First-principles data

GaC (P6_3/mmc) / GGA-PBE (remark: doubtful) / atomic volume 12.8 Å3/atom
Pd4GeSi3 (Pm) / PET-OMat-S (machine-learned potential) / atomic volume 15.5 Å3/atom
Sn5S2SeTe2 (I4mm) / GGA-PBE / atomic volume 29.7 Å3/atom
Sc2Pt8GaSb (R3m) / MACE-MPA-0 (machine-learned potential) / atomic volume 17.9 Å3/atom
CuGaO2 (Pna2_1) / LDA / atomic volume 11.3 Å3/atom; vs experiment: volume 11.90 Å³/atom (293 K, diffraction)
HfZrO4 (Pban), -1% (100) biaxial strain / PET-OMAD-S (machine-learned potential) / atomic volume 10.8 Å3/atom
Cd3ZnS2Se2 (Pm), -0.75% [010] uniaxial strain / GGA-PBE / atomic volume 26.2 Å3/atom
CuFe7C2 (P4/mmm), -0.5% (001) biaxial strain / LDA / atomic volume 9.9 Å3/atom
Sn5S2Se3 (R-3m) / PET-OMat-S (machine-learned potential) / atomic volume 26.6 Å3/atom
SiC (Pmm2) / GFN1-xTB (tight binding) / atomic volume 11.4 Å3/atom; vs experiment: SiC (R3m): volume 10.33 Å³/atom (diffraction)
EuFeTi2O6 (Fm-3m), at 12 GPa / PET-OMat-S (machine-learned potential) / atomic volume 11.1 Å3/atom
FeAu7 (I4/mmm), +1% [110] uniaxial strain / EAM (force field) / atomic volume 16.2 Å3/atom
LiH (Fm-3m) / PET-OMAD-S (machine-learned potential) / atomic volume 7.8 Å3/atom; vs experiment: volume 8.45 Å³/atom (diffraction)
NiAl2 (I4/mmm) / GGA-PBEsol / atomic volume 13.1 Å3/atom
RhNi2Cu (Cmmm) / LDA / atomic volume 11.2 Å3/atom
MgZn3P2S (P4/mmm) / r²SCAN / atomic volume 18.6 Å3/atom